DFT results

Ti4Ir2Si3Ge (No. 38) by r²SCAN => unit-cell edge length a 3.920 Å, cell parameter along the b axis 8.728 Å, unit cell dimension c 8.660 Å, crystallographic density D_x 8.214 g/cm³, average nearest-neighbour interatomic distance 2.461 Å
CsScMnI6 (No. 149), ε_biax = -3% in the (0001) plane by B1WC => net magnetic moment μ 0.6 μB/atom
CsNa2TaTeSe3 (No. 8) by B3LYP => theoretical VBM–CBM gap 2.9 eV
Co3Pt2 (No. 164) by PBEsol+SOC => density of states within about 0.2 eV of the Fermi energy 0.968 states/eV per atom, highest spin magnetic moment among all atomic sites 1.812 μ_B, maximum absolute local orbital moment 0.098 μ_B
Au5Al (No. 123) by EAM (force field) => elastic constant C11 127.3 GPa, elastic constant C12 142.7 GPa, elastic constant C13 121.8 GPa, elastic constant C33 137.6 GPa, elastic constant C44 36.70 GPa
CsCl-type FeAl, [001], [110] shear strain component = +4.5% by GGA-PBEsol => density of states within about 0.2 eV of the Fermi energy 1.109 states/eV per atom, average band velocity magnitude at E_F 3.116 10⁵ m/s, electron spin polarization in an energy window around E_F -72.54 %, highest spin magnetic moment among all atomic sites 0.703 μ_B, E_strained − E_unstrained 10.96 meV/atom, shear stress 6.829 GPa [experiment: unstrained FeAl (Pm-3m): ordered moment 0 μB (for Fe)]
Ir5Al7 (No. 156) by GGA-PBEsol => density of states within about 0.4 eV of the Fermi energy 0.512 states/eV per atom
Cd2GeSiN4 (No. 121), ε_biax = +3% in the (001) plane by mBJ => reciprocal of the direction-averaged inverse hole effective mass 2.109 m_0
LaNa2BiS4 (No. 2), -1% [001] uniaxial strain by HSE => theoretical minimum direct energy gap 3.410 eV
MgCuZn2Se4 (I-42m), -1% uniaxial strain along [100] by GGA-PBEsol => E_strained − E_unstrained 0.172 meV/atom, axial stress under uniaxial loading (tensile positive) -0.196 GPa
Cu8Si (No. 139) by r²SCAN => unit-cell edge length a 7.580 Å, unit cell dimension c 3.620 Å, crystallographic density D_x 8.567 g/cm³, average nearest-neighbour interatomic distance 2.509 Å
Mg2SiS4 (No. 164), -1% [11-20] uniaxial strain by r²SCAN => m_e* 0.34 m_0
Ti3Ga7 (No. 12) by LDA => density of states within about 0.2 eV of the Fermi energy 0.451 states/eV per atom
CrV3 (No. 129) by SevenNet-l3i5 (machine-learned potential) => formation energy -0.1 eV atom⁻¹
HfZr4Zn (P4/mmm) by GGA-PBEsol => unit-cell edge length a 3.134 Å, unit cell dimension c 12.67 Å, crystallographic density D_x 8.123 g/cm³, average nearest-neighbour interatomic distance 3.007 Å
rhombohedral perovskite KNbO3, -4.5% biaxial strain parallel to (11-20), zero out-of-plane strain by r2SCAN+D3(BJ) => theoretical VBM–CBM gap 2.4 eV
NiN4H6O4 (No. 12), pressurized to 4 GPa by GAM => strong-absorption onset (α = 10 μm⁻¹) 2.252 eV, reflectance at 589 nm 20.69 %, real part of the complex refractive index at 589 nm 2.631, imaginary part of the refractive index at 589 nm 0.292, real part of the complex refractive index at 193 nm 1.365, imaginary part of the refractive index at 193 nm 0.052
CdTiN2 (No. 141) by mBEEF (remark: doubtful: the gap is so narrow that the bands may be inverted) => m_e* 0.78 m_0
Y2Zr2O7 pyrochlore, +3.6% [001] uniaxial strain by SevenNet-l3i5 (machine-learned potential) => average volume per atom 14 A^3/atom
MoNiAg2Al6 (No. 38) by r²SCAN => average volume per atom 15 A^3/atom
C14H12N2S4 (No. 2), pressurized to 4 GPa by HISS => theoretical VBM–CBM gap 1.9 eV
Cd3Hg2S3Te2 (No. 119), +1.2% [001] uniaxial strain by Stillinger-Weber (force field) => average volume per atom 28 A^3/atom
Y2ScRu9 (No. 166) by SevenNet-0 (machine-learned potential) => lowest zone-centre optic mode frequency (negative when imaginary) 37.68 cm^-1
VSe (Cmcm), -1.5% uniaxial strain along [010] by GGA-PBEsol => largest V–ligand distance in the first coordination shell 2.569 Å, mean ε_trans 0.397 %
WNi2Ga (No. 123) by GGA-PBEsol => density of states within about 0.2 eV of the Fermi energy 0.828 states/eV per atom, average band velocity magnitude at E_F 3.920 10⁵ m/s, arithmetic mean of the Voigt and Reuss shear moduli 88.68 GPa, aggregate Young's modulus Y (VRH) 235.1 GPa, elastic constant C11 351.6 GPa, elastic constant C12 151.7 GPa
SrGeF6 (No. 225) by GGA-PBEsol => bulk modulus 55 GPa
Pb2FeTaO6 (No. 123) by MACE-MPA-0 (machine-learned potential) (remark: not the ground state) => average volume per atom 13 A^3/atom
PNO (No. 9) by MACE-MPA-0 (machine-learned potential) => bulk modulus 48 GPa [experiment: PNO (cristobalite-type, I-42d): bulk modulus 59.8 GPa (single crystal, 298 K, fourth-order Birch-Murnaghan fit to 55 GPa, single-crystal X-ray diffraction)]
CrWO3 (No. 167) by LDA+U => net magnetic moment μ 0.9 μB/atom
Ti6Sc2N (No. 164) by r²SCAN => formation energy -0.4 eV atom⁻¹
AuInGeSe4 (I-4) by HSE => average volume per atom 26 A^3/atom
Co5Ni2 (No. 12) by EAM (force field) => average volume per atom 11 A^3/atom